Simulation summary

* La₄N₅Zr [I4/m]: HSE volume 17 Å³/atom
* Mn₂Ni₃ [R-3m], -3.6% (10-10) biaxial strain: GGA-PBEsol volume 10 Å³/atom
* La3RhTe2 [I4/mmm]: HSEsol+SOC volume 31 Å³/atom
* CdMg₅Te₆ [P3m1]: PET-OMAD-S (machine-learned potential) volume 33 Å³/atom
* La₂LuO₆Sc [Pm]: GGA-PBEsol volume 16 Å³/atom
* AgPSe2 [R-3m]: MACE-MPA-0 (machine-learned potential) volume 21 Å³/atom
* CuTlSe2 [P-4m2]: r²SCAN volume 26 Å³/atom [measured: CuTlSe2 (I-42d): volume = 24.81 Å³/atom (diffraction)]
* NaGaS2 [I-42d]: GGA-PBEsol volume 22 Å³/atom
* C₄MoZr₃ [I4/mmm]: GGA-PBEsol volume 12 Å³/atom
* CuErO₃ [R-3c]: SevenNet-0 (machine-learned potential) (remark: not the ground state) volume 11 Å³/atom
* NiCuGaAl [F-43m]: GGA-PBEsol volume 12 Å³/atom
* GeInPt₅ [P4/mmm]: HISS volume 16 Å³/atom
* BaNbO₃ [Pm-3m], at p = 12 GPa: PET-OMat-S (machine-learned potential) volume 13 Å³/atom [measured: BaNbO3 (Pm-3m) at ambient pressure: volume = 13.18 Å³/atom (diffraction)]
* C₃H₃IN₂O₃ [P2₁/m], at p = 1.5 GPa: rVV10 volume 12 Å³/atom
* AuSr₂Zn [P2₁/m]: GGA-PBEsol volume 29 Å³/atom
* Co₄NbRu [F-43m], -0.75% (111) biaxial strain: MACE-MPA-0 (machine-learned potential) volume 12 Å³/atom
* Lu₆O₁₂Te [R-3]: GGA-PBEsol volume 13 Å³/atom
* AlFe₆Ge [P4/mmm]: r²SCAN volume 12 Å³/atom
* Ni₆SnSr₂ [C2/m]: GGA-PBEsol volume 16 Å³/atom
* LaRhSi₂Tl₄ [P4/mmm]: r²SCAN volume 24 Å³/atom
* Co₄CuPt [Pmm2]: BEEF-vdW volume 12 Å³/atom
* Zn8SeTe7 [Pmm2]: r²SCAN volume 28 Å³/atom
* L12 FeNi₃, +3% (111) biaxial strain: rMS-RPBEl volume 11 Å³/atom [measured: unstrained FeNi3 (Pm-3m): volume = 11.14 Å³/atom (diffraction)]
* C₁₂H₄I₄O₂S₄ [P-1], at p = 3 GPa: rVV10 volume 15 Å³/atom [measured: C12H4I4O2S4 (P-1) at ambient pressure: volume = 17.76 Å³/atom (300 K, diffraction)]